DFT results

According to DFT-HSE06, SrZnO2 [R-3m] has a computed direct band gap of 4.418 eV. Measurements on SrZnO2 (Pnma) find a band gap of 3.95 eV (nanostructure, optical absorption edge).
According to r2SCAN-L, LiCaGaF6 (11-20) [P312] (7.6 Å slab) has a computed direct band gap of 5.601 eV.